Calculated properties

1. tetragonal PtCo2FeN (space group #123): DFT-r2SCAN average volume per atom 11.0 Å^3/atom
2. tetragonal SnInCu2Pd2 (space group #107): vdW-DF3-opt2 (remark: doubtful: it includes the strain energy of another functional's geometry) E_form -0.24 eV atom⁻¹
3. Au2P2TeSe3 (space group P1): HSE06+D3(BJ) E_form 0.05 eV atom⁻¹
4. monoclinic ordered Cs0.5Rb0.5H2As (space group #6): PBEsol+D3(BJ) theoretical E_g (direct) 1.388 eV
5. rhombohedral PbPdF6 (space group #166): DFT-PBEsol compression modulus 62 GPa
6. cubic K6OSI2 (space group #225): SCAN+rVV10 average volume per atom 34.5 Å^3/atom
7. tetragonal ordered YCoSi0.25Ge0.75 (space group #107): PET-OMat-S (machine-learned potential) E_form -0.69 eV atom⁻¹
8. tetragonal SnInCuTe4 (space group #82): r2SCAN+SOC E_form -0.28 eV atom⁻¹
9. tetragonal Cu3InPd2 (space group #123): DFT-r2SCAN E_form -0.12 eV atom⁻¹
10. orthorhombic GaY3O6 (space group #36), at 12 GPa: DD-r2SCANH+SOC theoretical E_g (direct) 7.070 eV; vs observed: GaY3O6 (Cmc21) at ambient pressure: band gap = 5.49 eV (powder, UV-visible absorption)
11. rhombohedral SrLi2Na2P2 (space group #166): PET-OMAD-S (machine-learned potential) elastic stiffness c44 26.42 GPa, VRH Poisson's ratio 0.185, longitudinal sound velocity v_l (polycrystalline) 5.437 km/s, polycrystalline transverse sound velocity 3.379 km/s, elastic-constant Debye temperature T_D 405.3 K
12. tetragonal AgLi2PO4 (space group #121): PET-MAD-S 1.6 (machine-learned potential) lowest zone-centre optic mode frequency (negative when imaginary) 83.64 cm^-1, mean phonon thermal conductivity κ_ph at a temperature of 300 K 3.096 W/mK, lattice thermal conductivity perpendicular to the c axis at room temperature 3.469 W/mK, c-axis lattice thermal conductivity at room temperature 2.349 W/mK, lattice thermal conductivity (κ_xx + κ_yy + κ_zz)/3 at room temperature with one isotope per element 3.121 W/mK